First-principles data

rSCAN predicts that SnBeS$_2$ (P4mm, No. 99) (remark: doubtful: it includes the strain energy of another functional's geometry) has a formation energy of -0.29 eV per atom. Experiment gives CsI (Pm-3m) a volume of 47.62 Å³/atom (diffraction). PBE gives CsCl-type CsI (Pm-3m, No. 221) a cell volume per atom of 50.9 Å^3/atom. PBEsol predicts that ZrSn$_2$SiO$_8$ (C2/m, No. 12) (remark: doubtful: it includes the strain energy of another functional's geometry) has a formation energy of -2.32 eV per atom. HSEsol gives Hf$_2$ZrTiO$_8$ (I-42m, No. 121) a calculated bandgap of 4.96 eV. optB88-vdW predicts that Sc$_2$AlP$_3$ (P-6m2, No. 187) (same cell size and shape as Sc$_2$AlAs$_3$) has a DOS near E$_F$ (about ±0.2 eV) of 0.180 states/eV per atom. PBE predicts that tetragonal SrZrO$_3$ (+1.6% strain along the [001] axis, no transverse cell relaxation) has a calculated direct gap E$_g$,dir of 3.645 eV. Measurements on ScAs (Fm-3m) find a band gap of 0 eV (metallic, no gap). B3LYP predicts that ScAs (F-43m, No. 216) has a calculated bandgap of 2.86 eV. LAK gives GeBr$_4$ (P-43m, No. 215) (+4.5% biaxial strain parallel to (001), zero out-of-plane strain) (remark: doubtful) a m$_e$* of 0.60 m0. SevenNet-0 (machine-learned potential) gives Al$_3$P$_2$As (P3m1, No. 156) a C$_{44}$ of 30.77 GPa, a Poisson's ratio (Hill) of 0.316, a Vickers hardness (empirical model) of 5.290 GPa, an aggregate compressional wave velocity V$_P$ of 6.832 km s⁻¹, a transverse sound velocity v$_t$ of the polycrystalline aggregate of 3.546 km s⁻¹ and a Debye temperature derived from elastic moduli of 424.0 K. In the lab, unstrained GaSe (P63/mmc) shows a smallest direct gap of 1.97 eV (powder, diffuse reflectance). GW (G0W0 from PBEsol) predicts that beta-GaSe (P63/mmc) (+1.6% biaxial strain in the (0001) plane) has a calculated direct gap E$_g$,dir of 1.281 eV. PBE gives CoCu (P-6m2) (+1.6% biaxial strain in the (10-10) plane, other dimensions held) a mean NN distance of 2.504 angstrom, a shortest bond length from Cu to its first coordination sphere of 2.504 angstrom and a d$_{max}$ from Cu to its first coordination shell of 2.612 angstrom. PBE predicts that CoAgAlAs (Pm, No. 6) ((001) in-plane biaxial strain of -0.75%) has a lattice constant a of 6.578 angstrom, a lattice parameter b of 2.968 angstrom, a c-axis length of 6.689 angstrom, a crystallographic density D$_x$ of 7.185 g cm⁻³, a mean NN distance of 2.446 angstrom and a shortest bond length from Ag to its first coordination sphere of 2.643 angstrom. SevenNet-0+D3(BJ) (machine-learned potential) predicts that BiSbTe3 (R3m) has a cell volume per atom of 32.4 Å^3/atom. In the lab, unstrained Mn3Pt (cubic L1_2, Pm-3m) shows a band gap of 0 eV (metallic, no gap). LDA predicts that Mn3Pt (P63/mmc) (+3% uniaxial strain along [1-100]) has a calculated bandgap of 0.00 eV. PBE gives trigonal Hg4SSeTe2 (P3m1) a compression modulus of 38 GPa. PBE predicts that FeAgGe$_4$ (I4/mcm, No. 140) has a highest spin magnetic moment among all atomic sites of 0.610 μB. PBE gives Hg$_2$ZnTe$_3$ (C2, No. 5) ((001) in-plane biaxial strain of -1%) a hole conductivity effective mass (directional harmonic mean) of 0.505 m0, a strain energy of 0.804 meV atom⁻¹ and an average in-plane normal stress (+ tensile, − compressive) of -0.383 GPa. Measurements on CaTiO3 (Pnma) find a band gap of 3.5 eV (powder). HSE06 gives CaTiO$_3$ (P4mm, No. 99) a calculated bandgap of 3.91 eV. optB88-vdW predicts that Sc$_2$TiSiO$_7$ (Cm, No. 8) (+1% strain along the [100] axis, no transverse cell relaxation) has a calculated bandgap of 4.09 eV. PBEsol gives Ta$_2$CrC$_3$ (P-3m1, No. 164) a magnetic moment per atom of 0.29 μB/atom. PBE gives HfVSi$_4$ (Amm2, No. 38) (pressure: 5 GPa) a cell volume per atom of 14.3 Å^3/atom. PBEsol gives Zr$_3$CN (R3m, No. 160) a formation energy of -1.21 eV per atom. PET-OMat-S (machine-learned potential) predicts that IrWO$_5$ (Amm2, No. 38) has a VRH shear modulus G of 85.67 GPa and a polycrystalline Young's modulus (Hill) of 223.7 GPa. TPSS gives TiMoN$_2$ (P-6, No. 174) (remark: doubtful: it includes the strain energy of another functional's geometry) a formation energy of -0.94 eV per atom. r²SCAN+rVV10 predicts that RuCo$_3$Si$_4$ (R3, No. 146) has a DOS near E$_F$ (about ±0.2 eV) of 0.406 states/eV per atom, a spin polarization near the Fermi level of -50.18 % and a highest spin magnetic moment among all atomic sites of 0.487 μB. r2SCAN predicts that Pb$_2$HfZrO$_6$ (I4mm, No. 107) has a formation energy of -2.80 eV per atom. PET-OMat-S (machine-learned potential) predicts that FePtPdNi (Pmmm, No. 47) has a lowest q = 0 optical phonon frequency ν$_{opt}$ (minus sign if imaginary) of 114.1 cm⁻¹. LDA gives Pb3ZrTi2O9 (P4mm) (remark: doubtful: it includes the strain energy of another functional's geometry) a formation energy of -2.68 eV per atom. PBEsol gives Na$_5$LiSe$_6$ (P-62m, No. 189) a formation energy of -0.79 eV per atom. PBEsol gives CaPb$_2$Zr$_3$O$_9$ (Amm2, No. 38) a formation energy of -2.81 eV per atom. PBEsol predicts that Ta$_3$Li (Pm-3n, No. 223) has a DOS near E$_F$ (about ±0.2 eV) of 1.202 states/eV per atom. PBE gives Nb$_4$AsP$_3$ (Cc, No. 9) (ordered, space group Cc, 38% unlike pairs) a crystallographic density D$_x$ of 6.817 g cm⁻³, a mean NN distance of 2.542 angstrom, a lattice constant a of 9.560 angstrom, a lattice parameter b of 9.560 angstrom, a c-axis length of 6.227 angstrom and a conventional-cell β of 112.5 °.